We ran BEEF-vdW on As substituting for Te in Ga2S2Te [I41md] (1 in 6) and found that its computed widest gap near the Fermi level is 1.297 eV and its computed gap between filled and empty levels is 0.590 eV.
When a neutral V_Cd center (site 1 of 2) in Cd2Zn4SeTe5 [P3m1] (36-atom cell) is calculated with DFT (r2SCAN) (remark: doubtful: the moment doesn't fit the electron count, so bands are partly filled on this k-mesh), the computed widest gap near the Fermi level is 0.539 eV and the computed gap between filled and empty levels is 0.000 eV.
When K5F4Cl [R-3m] is calculated with LMBJ, the computed widest gap near the Fermi level is 9.909 eV and the computed gap between filled and empty levels is 9.909 eV.
When an Au_Ag center in AgVF6 [R-3] (1 in 4) is calculated with GW (G₀W₀@PBE), the computed widest gap near the Fermi level is 2.010 eV and the computed gap between filled and empty levels is 2.010 eV.
When a neutral Zn vacancy (6-fold site) in Zn4SnGeO8 [C2/m] (28-atom cell) is calculated with DFT (PBEsol) (remark: doubtful: the moment doesn't fit the electron count, so bands are partly filled on this k-mesh), the computed widest gap near the Fermi level is 1.040 eV and the computed gap between filled and empty levels is 0.000 eV.
We ran DD-r²SCANH on a Se_Ga center in spinel zinc gallate [Fd-3m] (1 in 8) and found that its computed widest gap near the Fermi level is 3.314 eV, its computed gap between filled and empty levels is 3.314 eV, its net spin moment of the cell is 1 μB and its largest spin moment on one atom is 0.379 μB.
When Si substituting for N in CaMg2N2 [P-3m1] (1 in 12) is calculated with DFT (PBEsol), the computed widest gap near the Fermi level is 0.906 eV and the computed gap between filled and empty levels is 0.000 eV. Experiment gives undoped CaMg2N2 (P-3m1) a band gap of 3.25 eV (powder, optical reflectance).
When K3AuSn4 [Pmmn] is calculated with LC-ωPBE, the computed widest gap near the Fermi level is 3.940 eV and the computed gap between filled and empty levels is 3.940 eV.
We ran hybrid DFT (HSE06) on an In_Cd center in α-cesium tetraiodocadmate [P21/m] (1 in 4) and found that its computed widest gap near the Fermi level is 1.693 eV, its computed gap between filled and empty levels is 0.926 eV, its net spin moment of the cell is 1 μB and its largest spin moment on one atom is 0.287 μB.
When a neutral P vacancy (site 2 of 8) in GaAl7P8 [P3m1] (48-atom cell) is calculated with DD-PBE0, the computed widest gap near the Fermi level is 1.335 eV and the computed gap between filled and empty levels is 0.000 eV.
When a P_Te center (site 2 of 2) in ordered BaSe0.25Te0.75 [Pmmm] (1 in 12) is calculated with r²SCANh (remark: doubtful), the computed widest gap near the Fermi level is 1.187 eV.
When GeCu2O4 [C2/c] is calculated with PBEsol0, the computed widest gap near the Fermi level is 3.833 eV, the computed gap between filled and empty levels is 3.833 eV and the largest spin moment on one atom is 0.758 μB. In experiments on GeCu2O4 (I41/amd), the ordered moment is 0.89 μB (for Cu, roughly, at 2 K, by neutron diffraction, on a powder).